{"formula": "W3Tc", "sg": "Pm-3n", "xc": "r2SCAN meta-GGA", "cell volume per atom [Å³/atom]": 15.5}
{"formula": "wurtzite InP", "sg": "P63mc", "expt.": "InP (F-43m): volume = 25.03 Å³/atom (diffraction)", "xc": "DFT-LDA", "cell volume per atom [Å³/atom]": 24.9}
{"formula": "MnFeNi6", "sg": "P4/mmm, #123", "xc": "DFT (PBEsol)", "cell volume per atom [Å³/atom]": 10.7}
{"formula": "YTaO4", "sg": "P-4m2", "expt.": "YTaO4 (P2/c): volume = 12.21 Å³/atom (diffraction)", "xc": "MACE-MPA-0 (machine-learned potential)", "cell volume per atom [Å³/atom]": 11.7}